At the HSE06+D3 level, chalcopyrite CuInTe2 shows an average volume per atom of 29 Å3/atom. As measured, it has a volume of 29.33 Å³/atom (diffraction).
At the r2SCAN+rVV10 level, AcNbO4 (P2/c) shows an average volume per atom of 15 Å3/atom.